Calculated properties

Within r2SCAN, BaPd5As3 [Cmcm] is found to have a modulus of elasticity in shear of 37 GPa and a modulus of elasticity in tension of 100 GPa. A neutral O vacancy (V_O) in trigonal InRu2O6 [P-3m1] (O-rich growth conditions) was studied in r2SCAN, where its ΔEf equals 3.20 eV. orthorhombic Al4SiC4(011) [Pnma] was studied in r2SCAN, where its ionization energy equals 4.26 eV. tetragonal Cd11Zn4PtTe16 [I-42m] was studied in r2SCAN+rVV10, where its density equals 6.02 g/cm^3, its ΔE vs. competing phases equals 64 meV atom⁻¹ and its crystal binding energy relative to isolated atoms equals 2.56 eV/atom. Within r2SCAN, rhombohedral MgAl2Se4 [R-3m] is found to have a modulus of elasticity in shear of 16 GPa and a modulus of elasticity in tension of 40 GPa. Within r2SCAN, FeCo4 [I4/m] is found to have a modulus of elasticity in shear of 109 GPa and a modulus of elasticity in tension of 278 GPa. scheelite-type ScVO4 [I41/a] was studied in r2SCAN, where its modulus of elasticity in shear equals 52 GPa and its modulus of elasticity in tension equals 143 GPa. ScCu5Ga7 [Imm2] was studied in r2SCAN, where its V/N equals 14.3 Å^3/atom. Within r2SCAN, ZrOsAl [Amm2] is found to have a density of 10.07 g/cm^3, a ΔE vs. competing phases of 78 meV atom⁻¹, a crystal binding energy relative to isolated atoms of 6.37 eV/atom and a DOS at the Fermi level of 0.89 per eV per atom. K2NiF4-type Sr2RuO4 was studied in r2SCAN, where its formation energy per atom equals -2.35 eV/atom. cubic ZrWTc2 [Fm-3m] was studied in r2SCAN, where its mean E_vac for a set of vacancies equals 2.37 eV. cubic Sm3Au3Sb4 [I-43d] was studied in r2SCANh (remark: 4f levels left out), where its computed min. direct gap equals 1.20 eV and its computed band gap with SOC equals 0.96 eV. Lu2Te4O11 [C2/c] (face: (1 0 1)) was studied in a search for surface states (r2SCAN), where its computed total extent of surface states into the band gap equals 0.00 eV, its computed extension of filled surface states into the gap from the valence band edge equals 0.00 eV and its computed in-gap extent of unoccupied surface states below the bulk CBM equals 0.00 eV. A Cu interstitial (Cu_i) in monoclinic Hg2CdTe3 [Cc] was studied in a hydrogen-like model (on r2SCAN+rVV10's band mass) (remark: a hydrogen-like estimate), where its donor depth below Ec equals 0.00 eV and its deepest defect energy level (above the VBM or below the CBM, whichever is closer) equals 0.00 eV. Within r2SCAN+rVV10, monoclinic PrAsO3 [P21/m] (remark: 4f moments left out) is found to have a net magnetization of 0.00 μB/atom. Within r2SCAN, tetragonal Ta4NbC4(001) [I4/m] is found to have a specific surface energy of 1.96 J/m². Within r2SCAN+U with independent particles and r2SCAN+U's gap, where absorption reaches 1 per μm, Ba8Cr7SbF40 [P1] (gap: own, wavelength: 589, thickness: 500) (remark: by direct transitions alone, 0.18 eV above the indirect gap) is found to have a photon energy at α = 1 × 10⁴ cm⁻¹ of 3.72 eV. thortveitite-type Mg2As2O7 was studied in r2SCAN+U, where its net magnetization equals 0.00 μB/atom. monoclinic Fe3CrV4O16 [P2/m] (element: O) was studied in r2SCAN+U, where its formation energy of a surface O vacancy equals 2.99 eV. triclinic CuGeO3 [P-1] was studied in r2SCAN+U+rVV10, where its computed min. direct gap equals 2.20 eV and its computed band gap with SOC equals 2.16 eV. In experiments on CuGeO3 (dehydrated dioptase type, R-3), the band gap is 3.47 eV (powder, 300 K, UV-VIS reflectance). In experiments on CuGeO3 (orthorhombic chain germanate, Pmma), the band gap is 3.5 eV (optical absorption). Within r2SCAN+rVV10, Heusler Au2ZrIn is found to have a bulk modulus B of 145 GPa. Within r2SCAN+U, trigonal Ba3NiTa2O9 [P-3m1] is found to have a density of 7.95 g/cm^3 and a ΔE vs. competing phases of -55 meV atom⁻¹. Measurements on Ba3NiTa2O9 (P-3m1) find a density of 8.017 g/cm³ (1:2 ordered hexagonal perovskite, theoretical density from lattice parameters). BIBO (BiB3O6) was studied in r2SCAN, where its density equals 4.93 g/cm^3, its ΔE vs. competing phases equals 12 meV atom⁻¹ and its crystal binding energy relative to isolated atoms equals 6.09 eV/atom. Experimentally, it has a density of 4.9 g/cm³. trigonal Bi2Sn2Te5 [P-3m1] was studied in HSE06+D3, where its net magnetization equals 0.00 μB/atom.